Simulation summary

Ba7 Ca16 P16 Zn1 (P3m1, trigonal) | LAK | calculated bandgap 1.75 eV
Na2GeO3 (Cmc21) | r²SCAN | mass per unit volume 3.36 g/cc | decomposition energy ΔEd (compound minus competing phases) -60 meV atom⁻¹ | crystal binding energy relative to isolated atoms 4.37 eV per atom; vs measured: density 3.31 g/cm³ (orthorhombic)
Cu16 O24 Sr7 Zn1 (P1, triclinic) | r²SCAN | largest atomic magnetic moment 0.53 μB | magnetisation μ0M 0.00 T
Al2 B9 Fe9 (Cmcm, orthorhombic) | r²SCAN | enthalpy of formation -0.29 eV per atom
Bi1 I7 Te7 Y6 (R32, rhombohedral) | r2SCAN+D4 | magnetization M 0.00 μB per atom
F1 H1 Mg1 O1 (P-3m1, trigonal) | r2SCAN+rVV10 | enthalpy of formation -2.60 eV per atom
Rh3Hg2P (P4132) | PBEsol | calculated bandgap 0.00 eV
Zr3Pd4P3 (Pnma) | r²SCAN | incompressibility 179 GPa
Hg3O2(SO4) (P31) | r2SCAN+rVV10 | magnetization M 0.00 μB per atom
Mg4MnGe3O12 (R-3) | r2SCAN+U | shear modulus G 107 GPa | E 269 GPa
Bi2 Te4 Y5 (R-3m, rhombohedral) | r2SCAN+rVV10 | shear modulus G 20 GPa | E 51 GPa
As16 Ca1 Mg7 Si8 (P1, triclinic) | the study of doping limits (r2SCAN, against HSE06's band edges) | p-type pinning level E_pin − E_VBM 0.89 eV | n-type Fermi-level pinning position below the conduction band edge 0.85 eV | minimum of the electron and hole doping limits 0.85 eV
Be1 N2 Th1 (Pnma, orthorhombic) | r2SCANh | calculated bandgap 2.35 eV
Ca7 F48 Sn1 Te8 (R3m, rhombohedral) | r2SCAN0 | enthalpy of formation -2.83 eV per atom
Cu1 Ru1 Y2 (Fm-3m, cubic) | r²SCAN | magnetization M 0.00 μB per atom
Fe1 Ge1 Mo1 (F-43m, cubic) | r²SCAN | mass per unit volume 8.58 g/cc | decomposition energy ΔEd (compound minus competing phases) 70 meV atom⁻¹ | crystal binding energy relative to isolated atoms 4.77 eV per atom
B2 RhAl (Pm-3m, cubic) | r²SCAN | ρ(300 K) for 8 nm × 8 nm wire from r2SCAN 35.8 μΩ·cm
La23RuO24(O2)12 (Pm), pH: 7 | a Pourbaix diagram (r2SCAN, with tabulated energies of ions and oxides) | ΔG_pbx (pH 7, 1.23 V) 0.35 eV per atom | proportion of atoms other than O and H forming aqueous or gaseous species at 1.23 V and pH 7 96 % | V(O-containing solid products)/V(parent) at pH 7, E = 1.23 V 0.0
N2 Sc2 Zr1 (10-11) surface (P-3m1, trigonal) | r2SCAN+rVV10 | work function φ 3.00 eV
Li1 Mg1 O4 V1 (I-4, tetragonal) | PBE0 | calculated Eg (direct) 6.50 eV | mass per unit volume 2.64 g/cc | decomposition energy ΔEd (compound minus competing phases) 78 meV atom⁻¹; vs measured: Li1 Mg1 O4 V1 (Cmcm): band gap 3.43 eV (powder, UV-Vis diffuse reflectance)
Mg2Zn9GeF24 (C2/m) | DD-RSH-CAM with spin-orbit coupling | calculated bandgap 7.46 eV
Ni5CuZn2N (P4/mmm) | r²SCAN | magnetization M 0.00 μB per atom
Co4Ni3Pt8 (I4/mmm) | PBEsol | shear modulus G 116 GPa | E 302 GPa
Cs3 Nb9 Sb7 (Pmm2, orthorhombic) | r2SCAN+rVV10 | average volume per atom 30.1 A^3/atom